compound; space group; case; method; average volume per atom [A^3/atom]; experiment
BaHg₂CoO₅; I4/mcm; -; DFT-r2SCAN; 14; -
Li3NbO4; P2/c; -; DFT-r2SCAN; 9; Li3NbO4 (C2/m): volume 9.39 Å³/atom (20 K, diffraction)
Sc₃Be₃Si₂B; P6̄2m; -; DFT-PBE; 14; -
Li2SrRh2; I4/mmm; -; DFT-r2SCAN; 19; -
Ag₃AuS₂; R3̄m; -; r2SCAN+rVV10; 23; Ag3AuS2 (P4132): volume 19.13 Å³/atom (diffraction)
Mn₃NiN; P4/nmm; -; r2SCAN+rVV10; 12; Mn3NiN (Pm-3m): volume 11.74 Å³/atom (diffraction)
K₃TlO₃; P2₁/c; -; DFT-r2SCAN; 21; -
YAlSi; Cmcm; -; DFT-PBE; 20; volume 19.57 Å³/atom (diffraction)
CaOsN₂; Cm; spin-unpolarized; r2SCAN+rVV10; 11; -
Cd₃AsI₃; P3m1; -; r2SCAN+rVV10; 35; -
Ag₇ZrF₁₅; Cm; -; DFT-r2SCAN; 14; -
NaCuNiF₆; P4₂/m; -; r2SCAN+U; 12; -
La3Mn2As2F7; Imm2; -; DFT-PBE; 18; -
Hf₃Rh₂IrBi₃; P3m1; -; DFT-PBE; 22; -
Hf₂GeO₆; C2; -; DFT-PBE; 13; -
BaLaCuS₃; Cmcm; -; DFT-PBE; 25; -
Tl2MgSnS4; I-42m; -; DFT-r2SCAN; 26; -
SiPN₃; C2/m; -; DFT-r2SCAN; 8; -
LiBeSb; F4̄3m; -; DFT-r2SCAN; 17; LiBeSb (P63mc): volume 16.78 Å³/atom (diffraction)
AgMo₂F₁₄; P1̄; -; r2SCAN+U; 14; -
Li₃PS₄; Cmc2₁; -; r2SCAN+rVV10; 20; -
Ge₂RuI₆; C2/m; -; r2SCAN+rVV10; 34; -
Mn₃F₈; P2; -; r2SCAN+U; 13; -
Li₃Cu₂O₄; C2/m; -; DFT-r2SCAN; 10; volume 9.74 Å³/atom (diffraction)